Task: estimate the PBEsol result for cubic YBO3 in Pm-3m (remark: without LO-TO splitting).
Answer: highest zone-center phonon 607 cm⁻¹

Task: estimate the PBE+U+D3(BJ) result for monoclinic Cu2CdSnO4 in C2/m (+1.5% equibiaxial strain in (001)).
Answer: energy relative to the unstrained cell 3.631 meV/atom and mean in-plane stress, positive in tension 2.720 GPa

Q: What does PET-OMat-S (machine-learned potential) give for monoclinic Ta3Nb2VN6 in Pm (-1% equibiaxial strain in (100))?
A: The volume is 11 Å³ per atom.

Task: estimate the PBE result for orthorhombic SnHfS4 in Cmmm (remark: doubtful: it includes the strain energy of another functional's geometry).
Answer: formation energy -0.8 eV per atom

Task: estimate the PBE result for MgHgS2 in R3m (remark: doubtful: it includes the strain energy of another functional's geometry).
Answer: formation energy -0.8 eV per atom

Task: estimate the LDA result for CdMgSTe in R3m.
Answer: hole mass (harmonic mean over directions) 0.214 m_e

Task: estimate the SevenNet-l3i5 (machine-learned potential) result for In2Al5Sb7 in I-4m2.
Answer: bulk modulus 42 GPa

Q: What does PBEsol give for C15 MgCu2?
A: The volume is 14 Å³ per atom.
In the lab, MgCu2 (Fd-3m) shows a volume of 14.42 Å³/atom (diffraction).

Task: estimate the Stillinger-Weber (force field) result for monoclinic ordered Cd0.75Hg0.25Te in Pm (ε_[010] = +1.5%, uniaxial).
Answer: volume 34 Å³ per atom

Task: estimate the PBE result for rhombohedral BaLaSn2O6 in R32 (at 6 gigapascals).
Answer: lattice constant a 5.930 Å, lattice constant c 14.28 Å, density 6.982 g/cm³, mean distance to the nearest neighbour 2.207 Å, shortest distance from Ba to its first shell of neighbours 2.640 Å and longest distance from Ba to its first shell of neighbours 2.640 Å

Task: estimate the optB88-vdW result for hexagonal TiO2 in P6222 (-2% equibiaxial strain in (10-10)) (remark: doubtful).
Answer: hole mass (harmonic mean over directions) 1.785 m_e
When unstrained TiO2 (anatase, I41/amd) is measured, the hole mass is 0.8 m_e (298 K).

Task: estimate the PBEsol result for hexagonal SrTiRu6Si4 in P6/mmm.
Answer: density of states within about 0.4 eV of the Fermi level 0.925 states/eV per atom

Task: estimate the r²SCAN result for orthorhombic InBiGaAlSb4 in Ama2.
Answer: density of states within about 0.4 eV of the Fermi level 0.195 states/eV per atom and energy relative to the I-4 order -0.951 meV/atom

Q: What does PBEsol give for tetragonal BaSrRuO4 in I4mm (-4.5% equibiaxial strain in (001))?
A: The strain normal to the (001) plane is 2.999 %.

Q: What does vdW-DF-C09 give for trigonal ordered Ta0.5Nb0.5P in P3m1 (remark: doubtful)?
A: The density of states within about 0.2 eV of the Fermi level is 0.416 states/eV per atom.

Q: What does r2SCAN+rVV10 give for tetragonal ZnSn3O4 in P4mm (at 4.5 gigapascals)?
A: The change in volume is -10.57 %.